{"formula": "Ag2In", "sg": "P63/mmc", "xc": "MACE-MPA-0 (machine-learned potential)", "mean atomic volume [Å^3/atom]": 19.8}
{"formula": "SrCaFe2O6", "sg": "No. 123", "case": "(100) biaxial strain, ε = -3%", "xc": "PBE", "mean atomic volume [Å^3/atom]": 10.7}
{"formula": "PbSiGe2", "sg": "No. 156", "xc": "MACE-MPA-0 (machine-learned potential)", "mean atomic volume [Å^3/atom]": 26.5}
{"formula": "Re3B", "sg": "Cmcm", "case": "-1% uniaxial strain along [100]", "xc": "PET-OMat-S (machine-learned potential)", "mean atomic volume [Å^3/atom]": 12.6, "measured": "unstrained Re3B (Cmcm): volume = 12.21 Å³/atom (diffraction)"}
{"formula": "Pt2Zn3", "sg": "No. 194", "xc": "PET-OMat-S (machine-learned potential)", "mean atomic volume [Å^3/atom]": 17.7}
{"formula": "alpha-MoB2", "sg": "No. 191", "xc": "LAK", "mean atomic volume [Å^3/atom]": 8.9, "measured": "volume = 8.27 Å³/atom (diffraction)"}
{"formula": "layered hexagonal AlN", "case": "(10-10) biaxial strain, ε = +0.75%", "xc": "r2SCAN", "mean atomic volume [Å^3/atom]": 9.8, "measured": "unstrained AlN (P63mc): volume = 10.43 Å³/atom (diffraction)"}
{"formula": "TaSbO5", "sg": "No. 1", "case": "P1 configuration, 67% heteroatomic pairs", "xc": "r2SCAN", "mean atomic volume [Å^3/atom]": 13.7}
{"formula": "beta-tridymite SiO2", "sg": "P63/mmc", "xc": "PET-OMat-S (machine-learned potential)", "mean atomic volume [Å^3/atom]": 17.3, "measured": "volume = 15.23 Å³/atom (diffraction)"}
{"formula": "Mo3Ag", "sg": "No. 10", "case": "+1.5% axial strain in the [100] direction", "xc": "LDA", "mean atomic volume [Å^3/atom]": 15.3}
{"formula": "Y2Re2AlSb", "sg": "No. 38", "xc": "r2SCAN", "mean atomic volume [Å^3/atom]": 21.0}
{"formula": "MnCo3PbGa3", "sg": "No. 146", "case": "(0001) biaxial strain, ε = +2%", "xc": "PBEsol", "mean atomic volume [Å^3/atom]": 14.0}
{"formula": "hexagonal Mg2Ni", "xc": "PBEsol", "mean atomic volume [Å^3/atom]": 16.6, "measured": "volume = 17.17 Å³/atom (diffraction)"}
{"formula": "diamond-cubic Ge", "sg": "Fd-3m", "xc": "SevenNet-l3i5 (machine-learned potential)", "mean atomic volume [Å^3/atom]": 23.8, "measured": "volume = 22.64 Å³/atom (298 K, diffraction)"}
{"formula": "trigonal Se", "sg": "No. 154", "case": "(0001) biaxial strain, ε = -0.8%", "xc": "PET-MAD-S 1.6+D3(BJ) (machine-learned potential)", "remark": "doubtful: it relaxed to a cell whose proportions differ from the given one's by over 8%", "mean atomic volume [Å^3/atom]": 27.2, "measured": "unstrained Se (P3221): volume = 27.10 Å³/atom (diffraction)"}
{"formula": "TiTaRu2", "sg": "No. 123", "case": "+0.5% axial strain in the [001] direction", "xc": "PBE", "mean atomic volume [Å^3/atom]": 15.3}